Cr₂Sc₂CSi₂ in #12 (+2% uniaxial deformation along [001]) was studied in SevenNet-l3i5 (machine-learned potential) (remark: doubtful: it relaxed to a cell whose proportions differ from the given one's by over 8%), where its V/N equals 14.1 A^3/atom. zeta-V₄C₃ was studied in OFR2, where its V/N equals 9.7 A^3/atom. Within rMS-RPBEl, SrAg3Ga2 in P6/mmm is found to have a V/N of 21.0 A^3/atom. Cu₂SrSiS₄ in #112 (P = 1.5 GPa) was studied in PET-OMat-S (machine-learned potential), where its V/N equals 21.0 A^3/atom. ordered Mg₀.₅Cd₀.₂₅Zn₀.₂₅S in #156 (P3m1 ordering, 20% unlike pairs) was studied in r2SCAN, where its V/N equals 22.5 A^3/atom. Within PET-MAD-S 1.6 (machine-learned potential), VRb₃CO₈ in #8 is found to have a V/N of 16.6 A^3/atom. Fe5Al6 in Immm (-1% biaxial strain in the (010) plane) was studied in PBEsol, where its V/N equals 12.5 A^3/atom. RhRb₂CsO₄ in #119 was studied in HSE06, where its V/N equals 21.2 A^3/atom. Within r2SCAN+SOC, Ni8AuInSn2 in P3m1 (at 4 GPa) is found to have a V/N of 13.1 A^3/atom. ordered Zr₀.₅Ti₀.₅Pt₅ in #12 was studied in PBEsol, where its V/N equals 15.3 A^3/atom. Within PET-MAD-S 1.6+D3(BJ) (machine-learned potential), BaSrCaPbSe4 in P-1 (P2/m order) is found to have a V/N of 30.2 A^3/atom. Experimentally, IrTi3 (Pm-3n) has a volume of 15.64 Å³/atom (diffraction). IrTi₃ in #71 was studied in SevenNet-0 (machine-learned potential), where its V/N equals 16.1 A^3/atom. Al₃Ga₂InN₆ in #156 was studied in PBEsol, where its V/N equals 11.6 A^3/atom. MgPb₅Se₃Te₃ in #156 was studied in PBEsol, where its V/N equals 29.5 A^3/atom. Within r2SCAN+D3(BJ), CIN in #59 (remark: doubtful: it relaxed to a cell whose proportions differ from the given one's by over 8%) is found to have a V/N of 26.2 A^3/atom. Ga₂Ba₃O₆ in #139 (P = 20 GPa) was studied in r2SCAN, where its V/N equals 13.5 A^3/atom. In the lab, SnTa2O6 (Cc) at ambient pressure shows a volume of 12.85 Å³/atom (diffraction). thoreaulite (SnTa₂O₆) (P = 20 GPa) was studied in HSE06, where its V/N equals 10.6 A^3/atom. Cu₄Rh₃Ta₃ in #156 was studied in MACE-MPA-0 (machine-learned potential), where its V/N equals 14.7 A^3/atom. YLiBr₄ in #10 (+1% uniaxial deformation along [010]) was studied in PET-OMAD-S+D3(BJ) (machine-learned potential), where its V/N equals 26.9 A^3/atom. ordered Sr₀.₂Ca₀.₈Ag in #123 (-1% (001) biaxial strain) was studied in PET-OMat-S (machine-learned potential), where its V/N equals 26.5 A^3/atom. Within MACE-MPA-0 (machine-learned potential), FeMnCsCl₆ in #149 (remark: not the ground state) is found to have a V/N of 32.7 A^3/atom. Within PBEsol, Ir₂ZrSi₃ in #139 is found to have a V/N of 15.9 A^3/atom. Within r2SCAN, ZnPb₃Te₄ in #215 is found to have a V/N of 42.5 A^3/atom. Within PBEsol, ZnAg₂SiS₂Te₂ in #8 is found to have a V/N of 24.1 A^3/atom. Within PET-OMat-S (machine-learned potential), Ni₃Pd₄Co₂ in #12 is found to have a V/N of 13.0 A^3/atom. When Bi2WO6 (Pca21) is measured, the volume is 13.55 Å³/atom (diffraction). Bi2WO6 in Aea2 was studied in PET-OMat-S (machine-learned potential), where its V/N equals 14.4 A^3/atom. PtNi₃Mn in #107 was studied in PBEsol (remark: not the ground state), where its V/N equals 11.7 A^3/atom. As measured, unstrained GaCo (Pm-3m) has a volume of 11.92 Å³/atom (diffraction). Within r2SCAN+rVV10, β-GaCo (-1.5% (111) biaxial strain) is found to have a V/N of 11.2 A^3/atom. Within r2SCAN, FeKO₃ in #148 is found to have a V/N of 13.1 A^3/atom. C₂H₆IAs in #61 was studied in rVV10, where its V/N equals 13.8 A^3/atom. Within PBEsol, Ni₃Co₃IrMo in #115 is found to have a V/N of 11.3 A^3/atom. Experiment gives unstrained ScTe (P63/mmc) a volume of 24.71 Å³/atom (293 K, diffraction). ScTe in #194 (+0.75% (101̄0) biaxial strain) was studied in MACE-MPA-0 (machine-learned potential), where its V/N equals 25.6 A^3/atom.